Computed values

Li3N4 [I4/mmm, No. 139] was studied in r2SCAN meta-GGA, where its magnetic moment equals 0.00 Bohr magnetons per atom.
LiSn [R-3, No. 148] was studied in r2SCAN meta-GGA, where its magnetic moment equals 0.00 Bohr magnetons per atom.
Within r2SCAN meta-GGA, BiAs2Te3I3 [P31m, No. 157] is found to have a magnetic moment of 0.00 Bohr magnetons per atom.
Within r2SCAN meta-GGA, LaMgAl2 [Cmcm] is found to have an enthalpy of formation of -0.32 eV atom⁻¹.
Within r2SCAN+rVV10, TiPtAs [P-62m, No. 189] is found to have a crystal density of 11.11 g/cm^3, an energy relative to competing phases of 185 meV atom⁻¹, an energy of cohesion of 5.47 eV atom⁻¹ and a Fermi-level density of states of 0.30 per eV per atom.
Within r2SCAN+U, AgUF6 [Ia-3, No. 206] is found to have a theoretical band gap Eg of 2.58 eV.
BaY2TiO6 [P21, No. 4] was studied in r2SCAN meta-GGA, where its magnetic moment equals 0.00 Bohr magnetons per atom.
Ba3Al4O9 [C2] (temperature: 1200) was studied in PET-MAD, by heating in classical dynamics, where its first structural phase transition temperature (change in average-structure symmetry, MD with a universal MLIP) equals 262 K.
Within r2SCAN meta-GGA, KCl3 [R-3m] is found to have an enthalpy of formation of -1.15 eV atom⁻¹.
PbThO3 [Pm-3m, No. 221] was studied in r2SCAN meta-GGA, where its crystal density equals 8.65 g/cm^3, its energy relative to competing phases equals 487 meV atom⁻¹ and its energy of cohesion equals 5.98 eV atom⁻¹.
Within r2SCAN+rVV10, TaBr2F2 [Pc, No. 7] is found to have a max. atomic moment of 0.32 μ_B, a net magnetization of 0.09 T and a ferromagnetic stabilization energy relative to the lowest competing magnetic order of 4 meV per magnetic atom.
TlPb2SbTe4 [R-3m, No. 166] was studied in r2SCAN meta-GGA, where its magnetic moment equals 0.00 Bohr magnetons per atom.
Within r2SCAN+rVV10, Cr5O9Cl6 [R3, No. 146] is found to have an enthalpy of formation of -1.64 eV atom⁻¹.
Within r2SCAN+D4, CuSiO3 [Pmma] is found to have a max. atomic moment of 0.71 μ_B, a net magnetization of 0.00 T and a ferromagnetic stabilization energy relative to the lowest competing magnetic order of -2.3 meV per magnetic atom.
Within r2SCAN meta-GGA, CrRhPt2 [P3121, No. 152] is found to have an enthalpy of formation of -0.28 eV atom⁻¹.
In experiments on CuInSe2 (I-42d), the volume is 24.29 Å³/atom (diffraction). chalcopyrite CuInSe2 [I-42d, No. 122] was studied in DFT (PBE), where its volume per atom equals 25.4 A^3/atom.
AcCoH6 [R-3m, No. 166] was studied in HSE06 hybrid DFT, where its theoretical band gap Eg equals 3.59 eV.
double perovskite Pb2MgTeO6 [R-3, No. 148] was studied in r2SCAN meta-GGA, where its crystal density equals 8.61 g/cm^3, its energy relative to competing phases equals 2 meV atom⁻¹ and its energy of cohesion equals 4.28 eV atom⁻¹.
Mg2ScAlSe5 [P-3m1, No. 164] was studied in r2SCAN+rVV10, where its volume per atom equals 22.8 A^3/atom.
Co2O3 [Cm, No. 8] was studied in r2SCAN+U, where its enthalpy of formation equals -0.96 eV atom⁻¹.
Within HSE06 hybrid DFT, tavorite-type LiMg(SO4)F is found to have a theoretical band gap Eg of 8.24 eV.
AuIrF8 [C2, No. 5] was studied in DFT (PBE), where its volume per atom equals 18.1 A^3/atom.
CsKTeO3 [P63, No. 173] was studied in DFT (PBE), where its enthalpy of formation equals -1.46 eV atom⁻¹.
Experimentally, CaV3O7 (Pnma) has a volume of 13.00 Å³/atom (200 K, diffraction). CaV3O7 [Pnma, No. 62] was studied in r2SCAN+U, where its volume per atom equals 13.0 A^3/atom.
In the lab, K2MnF5 (phase not stated) shows a density of 2.985 g/cm³ (298 K). K2MnF5 [P4/mmm, No. 123] was studied in r2SCAN+U, where its crystal density equals 2.77 g/cm^3 and its energy relative to competing phases equals 15 meV atom⁻¹.
Within r2SCANh, Sr5Lu8O17 [C2/m, No. 12] is found to have an enthalpy of formation of -3.58 eV atom⁻¹.
Tm4SiC2 [Cmcm, No. 63] was studied in r2SCAN meta-GGA (remark: 4f moments left out), where its max. atomic moment equals 0.05 μ_B, its net magnetization equals 0.04 T and its unsigned degree of spin polarisation at EF equals 68 %.
CoNi2Pt [P4/mmm] was studied in r2SCAN meta-GGA, where its crystal density equals 12.84 g/cm^3, its energy of cohesion equals 5.02 eV atom⁻¹ and its Fermi-level density of states equals 0.904 per eV per atom.
Within HSE06 hybrid DFT, SiO(SO4) [C2/c, No. 15] is found to have a magnetic moment of 0.00 Bohr magnetons per atom.
NaBa2Ag6 [P6/mmm, No. 191] was studied in r2SCAN meta-GGA, where its magnetic moment equals 0.00 Bohr magnetons per atom.
HgVO3 [P-1] was studied in HSE06 hybrid DFT, where its theoretical band gap Eg equals 3.00 eV.
Within r2SCAN+rVV10, V2H(PO4) [I41/amd, No. 141] is found to have a theoretical band gap Eg of 1.31 eV.